First-principles data

[PBE+D3] LaVO4 [P21/c] (remark: without LO-TO splitting): ω_max(Γ) = 875 1/cm; vs lab value: highest zone-centre phonon = 881 cm⁻¹ (monazite, infrared)
[r²SCAN0] tellurobismuthite (Bi2Te3) (remark: without LO-TO splitting): ω_max(Γ) = 152 1/cm; vs lab value: highest zone-centre phonon = 134 cm⁻¹ (tetradymite, Raman spectroscopy)
[rev-vdW-DF2] diamond cubic Si [Fd-3m] (remark: without LO-TO splitting): ω_max(Γ) = 506 1/cm; vs lab value: highest zone-centre phonon = 521 cm⁻¹ (at room temperature, by Raman spectroscopy)
[LDA] delafossite CuLaO2 [R-3m] (remark: without LO-TO splitting): ω_max(Γ) = 674 1/cm; vs lab value: highest zone-centre phonon = 652 cm⁻¹ (3-layer polytype, powder, Raman)
[r²SCAN+D4] CdTe (remark: without LO-TO splitting): ω_max(Γ) = 139 1/cm; vs lab value: highest zone-centre phonon = 141 cm⁻¹ (Raman scattering)
[PBE+D3] Na2IrO3 [C2/m] (remark: without LO-TO splitting): ω_max(Γ) = 536 1/cm
[revPBE] Mn2ZnO4 [I4_1/amd] (remark: without LO-TO splitting): ω_max(Γ) = 626 1/cm; vs lab value: highest zone-centre phonon = 679 cm⁻¹ (tetragonal spinel, ceramic, 300 K, micro-Raman scattering)
[LAK] rutile RuO2 (remark: without LO-TO splitting): ω_max(Γ) = 695 1/cm; vs lab value: highest zone-centre phonon = 716 cm⁻¹ (rutile, single crystal, B2g, highest of Raman-active modes only, Raman scattering)